Computed values

1. AgTaN$_2$ [I$\bar{4}$2d, No. 122]: WC (remark: doubtful: it includes the strain energy of another functional's geometry) formation energy -0.49 eV per atom
2. MgFeF$_4$ [C2/c, No. 15]: r²SCAN formation energy -3.04 eV per atom
3. Fe$_3$Co$_6$Ni$_2$Pd$_4$ [Cm, No. 8]: MACE-MPA-0 (machine-learned potential) formation energy 0.08 eV per atom
4. Ta5Nb4Pt [P4/mmm]: OFR2 (remark: doubtful: it includes the strain energy of another functional's geometry) formation energy -0.14 eV per atom
5. Ga7Te10 [R32]: r2SCAN+D3(BJ) formation energy -0.39 eV per atom [experiment: formation enthalpy = -958 kJ/mol, or -0.584 eV per atom (relying on a tabulated enthalpy of Ga₂Te₃, at 298 K, by the electromotive force method)]
6. KOsF$_6$ [R$\bar{3}$, No. 148]: GGA-PBEsol formation energy -2.16 eV per atom
7. RbNbS$_3$ [Cmc2$_1$, No. 36]: optB88-vdW (remark: doubtful: it includes the strain energy of another functional's geometry) formation energy -1.43 eV per atom
8. SnPtS$_2$Se$_2$ [C2, No. 5]: N12 formation energy -0.12 eV per atom